Calculations on spinel ZnCr2O4 (-2.4% isotropic strain within the (001) plane) with LDA+U (remark: not the ground state) yield a largest local magnetic moment (spin contribution) of 2.914 μB. Calculations on Na2MnF6 (P-3m1, #164) with PBE+U yield a largest local magnetic moment (spin contribution) of 2.980 μB. With PBE+U, we obtain for Zn2Fe3NiO8 (R-3m, #166) a largest local magnetic moment (spin contribution) of 4.270 μB. Calculations on EuGeN2 (Cmce, #64) with PBE+U yield a largest local magnetic moment (spin contribution) of 6.730 μB. With DFT-r2SCAN, we obtain for Li3MnFe2O6 (C2/m) a largest local magnetic moment (spin contribution) of 4.070 μB. With HSE06@PBE, we obtain for double perovskite LiLa2RuO6 a largest local magnetic moment (spin contribution) of 1.926 μB. Measurements on it find an ordered moment of 2.2 μB (powder, for Ru, neutron diffraction). Calculations on Rb3NiSn4 (Pmmn, #59) with DFT-PBE yield a largest local magnetic moment (spin contribution) of 0.000 μB. Calculations on Ta7Fe3B8 (P6/mmm) with DFT-PBE yield a largest local magnetic moment (spin contribution) of 1.760 μB. Calculations on Y2FeAlO6 (Fm-3m, #225) (at p = 20 GPa) with PBE+U yield a largest local magnetic moment (spin contribution) of 4.329 μB. Calculations on FeCr2O4 (Fd-3m, #227) (+2% isotropic strain within the (001) plane) with HSE03 yield a largest local magnetic moment (spin contribution) of 3.277 μB. With DFT-PBE, we obtain for BiFeO2S (P4mm, #99) (+4.5% [110] uniaxial strain, lateral dimensions fixed) a largest local magnetic moment (spin contribution) of 3.458 μB, a strain energy of 18.65 meV per atom and a uniaxial stress (+ tensile, − compressive) of 7.657 GPa. Calculations on Pb3NiRhO6 (R-3c, #167) with DFT-r2SCAN yield a largest local magnetic moment (spin contribution) of 1.550 μB.